{"compound": "defect chalcopyrite cadmium thioaluminate", "space_group": "#82", "method": "PBE", "E_f [eV/atom]": -0.98}
{"compound": "CsCuHfS3", "space_group": "#63", "method": "HSE06", "computed bandgap energy [eV]": 1.65, "experiment": "band gap 1.7 eV (powder, diffuse reflectance)"}
{"compound": "PbZnIn2Se4", "space_group": "I222", "method": "r2SCAN+rVV10", "crystallographic density Dx [g/cm^3]": 6.85, "atomization energy per atom [eV/atom]": 3.19, "electronic DOS g(EF) [per eV per atom]": 0.036}
{"compound": "Cs2PbFe(CN)6", "space_group": "#225", "method": "r2SCAN+rVV10", "net magnetic moment μ [μB per atom]": 0.00}
{"compound": "K2NaMoF6", "space_group": "I4/m", "method": "PBE", "E_f [eV/atom]": -2.63}
{"compound": "LiCr2Be3", "space_group": "P63/mmc", "method": "r²SCAN", "incompressibility [GPa]": 85}
{"compound": "colquiriite-type LiSrCrF6", "method": "r2SCAN+U", "crystallographic density Dx [g/cm^3]": 3.60, "ΔE vs. competing phases [meV per atom]": -16}
{"compound": "LaNiBN", "space_group": "P4/nmm", "method": "PBE", "net magnetic moment μ [μB per atom]": 0.00}
{"compound": "AgAuTe", "space_group": "Cmcm", "method": "r2SCAN+rVV10", "E_f [eV/atom]": 0.02}
{"compound": "K2MnO2", "space_group": "Immm", "method": "r²SCAN", "crystallographic density Dx [g/cm^3]": 3.38, "ΔE vs. competing phases [meV per atom]": 53, "atomization energy per atom [eV/atom]": 3.70}
{"compound": "UO", "space_group": "P63/mmc", "method": "r²SCAN", "crystallographic density Dx [g/cm^3]": 14.18, "atomization energy per atom [eV/atom]": 6.63, "electronic DOS g(EF) [per eV per atom]": 0.30, "experiment": "UO (rock salt, Fm-3m): density 14.2 g/cm³ (from lattice constant 4.91 A)"}
{"compound": "NaLiPtZn", "space_group": "#216", "method": "r²SCAN", "net magnetic moment μ [μB per atom]": 0.00}